Simulation summary

compound; space group; case; functional; remark; result; experiment
LaC9; Amm2; -; r2SCAN+rVV10; -; mean atomic volume 11.1 A^3/atom; -
ScWC2; Pnma; -; r²SCAN; -; formation enthalpy -0.43 eV/atom; -
wurtz-stannite Cu2FeSiS4; -; -; r²SCAN; -; mean atomic volume 17.9 A^3/atom; -
Sr5Bi3O; I4/mcm; -; r2SCAN+rVV10; -; "maximum atomic magnetic moment μ_max 0.20 μ_B; magnetisation μ0M 0.00 T; min(E_non-FM) − EFM -7 meV per magnetic atom"; -
Y4Bi3S; R-3m; -; r2SCAN+rVV10; -; bulk modulus B0 67 GPa; -
ZnZr(PO4)2; I-4m2; -; r²SCAN; -; "shear modulus 76 GPa; elastic modulus 200 GPa"; -
Cd2Zn2PSeSBr; P222_1; -; r²SCAN; -; formation enthalpy -0.67 eV/atom; -
ordered Hg0.25Zn0.75S; P6_3mc; -; r2SCAN+rVV10; -; "average surface energy of the equilibrium crystal shape 0.58 J/m2; percentage of total facet area from the dominant form in the equilibrium morphology 42 %; Wulff shape flatness 1"; -
YCo; P6_3/mmc; -; r²SCAN; -; bulk modulus B0 60 GPa; -
MoHg7As7P6; R3; -; HSE06; -; calculated Eg 0.39 eV; -
BCN; Cc; -; HSE06; -; calculated smallest valence-to-conduction band separation at the same k-point 1.83 eV; -
PrScS3; Pnma; -; r2SCAN+rVV10; -; formation enthalpy -2.34 eV/atom; -
La6Nd4Ir23; C2/m; -; r²SCAN; -; elastic modulus 175 GPa; -
LiAg2GaAl2O6; R-3m; Be atom occupying an Al lattice site; the study of a defect (r2SCAN, against HSE06's band edges, with one trapped carrier's self-interaction removed); -; defect formation energy for a midgap Fermi level, minimized over the allowed atomic chemical potentials 1.38 eV; -
ordered Mg0.25Zn0.75Te; I-42m; -; HSE06; -; calculated Eg 2.46 eV; Mg0.25Zn0.75Te (alloy, F-43m): band gap = 2.4 eV (UV-vis-NIR transmittance)
Ba4PtSe3; Pm-3m; -; r2SCAN+rVV10; -; "shear modulus 23 GPa; elastic modulus 58 GPa"; -
Pt5Zn3; Cmmm; -; r²SCAN; -; formation enthalpy -0.50 eV/atom; -
ZnNiGeO4; Imma; ion: O, by: vacancy, directions: 1; r2SCAN+U (on a learned potential's structures, which DFT didn't relax again where its forces were small, with any size correction from that potential's own relaxations); here with no correction for the supercell's size; V_O hopping barrier E_mig for the easiest percolating pathway 1.24 eV; -
CoNi3Si4; Pm; -; r²SCAN; -; net spin moment 0.00 μ_B/atom; -
NaCa2Mg8Rh4; I4/mmm; (111) surface; r²SCAN; -; surface formation energy 0.93 J/m2; -
NaGaSi2N4; I-4; B on Si's site; derived from HSE06, and from the study of a defect (r2SCAN, against HSE06's band edges); -; distance from the dopant's acceptor transition level to the nearer of the VBM and CBM 1.66 eV; -
CdAl2S4; I-42m; Cl atom occupying a S lattice site; the study of a defect in HSE06 (on r2SCAN+rVV10's structures); -; "HSE06 defect acceptor level above the VBM 3.15 eV; depth of the deepest CTL from the closest band edge (HSE06 hybrid functional) 0.51 eV; Cl donor level below the conduction band minimum (HSE06) 0.51 eV"; -
Ni3InBi; Pnma; -; HSE06; -; formation enthalpy -0.09 eV/atom; -
BaWS4; I41/acd; neutral W vacancy; r²SCAN; -; total magnetic moment change ΔM upon vacancy formation 0.00 μ_B; -
MgSc2Se4 spinel; -; -; r2SCAN+rVV10; -; "shear modulus 23 GPa; elastic modulus 61 GPa"; -
Ba2La8Al2Bi2O3; I4/mmm; -; r²SCAN; -; bulk modulus B0 54 GPa; -
BiB3O6; C2; gap: HSE06; the Bethe-Salpeter equation (on r2SCAN's bands); -; "BSE binding energy of the lowest singlet exciton 0.843 eV; first bright exciton energy above S1 0.000 meV; E(first non-dark singlet) − E(S1) 0.000 meV; total oscillator strength per unit volume of the lowest-energy bright exciton 2.04 per nm³; oscillator strength f of the lowest-energy bright exciton, maximized over light polarization 6.1 per nm³; ΔEST 621.5 meV"; -
HgV2O6; Pbca; -; HSE06; -; calculated smallest valence-to-conduction band separation at the same k-point 3.45 eV; -
CuScO3; Pnma; neutral O vacancy; r²SCAN; -; total magnetic moment change ΔM upon vacancy formation 0.00 μ_B; -
TlSe2; I-42d; -; r2SCAN+rVV10; -; net spin moment 0.00 μ_B/atom; -
In2Zr8N9; R-3m; -; r²SCAN; -; "average surface energy of the equilibrium crystal shape 0.57 J/m2; percentage of total facet area from the dominant form in the equilibrium morphology 77 %; Wulff shape flatness 6.45; elongation of the equilibrium crystal shape 1; Wadell sphericity of the Wulff polyhedron 0.53; formation energy E_f of 5 nm NPs -1.550 eV/atom"; -
Ca2B2S5; C2/c; Fe atom occupying a B lattice site; r2SCAN, against HSE06's band edges; -; "depth of the donor charge transition level from the CBM 3.45 eV; acceptor ionization energy ΔEA from the valence band edge 1.62 eV; deepest defect transition level, from the nearer of the VBM and CBM 1.62 eV"; -